Computed values

* ordered Si0.125Ge0.875 [Pmm2], +2% biaxial strain parallel to (100), zero out-of-plane strain: CHGNet 0.3.0 (machine-learned potential) energy relative to the unstrained structure 6.307 meV per atom, average in-plane stress (σxx + σyy)/2 (tensile > 0) 2.023 GPa
* barium monogermanide [P6_3/mmc], initial structure: NiAs type: PET-OMAD-S (machine-learned potential) cell volume per atom 35 A^3/atom [observed: BaGe (Cmcm): volume = 32.45 Å³/atom (diffraction)]